Computed values

Formula & Symmetry & Case & Method & Remark & Result & expt. \\
\hline
cubic gallium aluminum nitride GaAl$_3$N$_4$ & P$\bar{4}$3m, no. 215 & (001) biaxial strain, ε = -2% & GW (G₀W₀@PBE) & - & calculated lowest direct bandgap 4.601 eV & Al0.75Ga0.25N (alloy, wurtzite, P63mc): band gap = 5.25 eV (film, 300 K, deep-UV photoluminescence) \\
Ge2S3Se & P3m1 & - & optB88-vdW & doubtful: it includes the strain energy of another functional's geometry & formation enthalpy -0.26 eV atom⁻¹ & - \\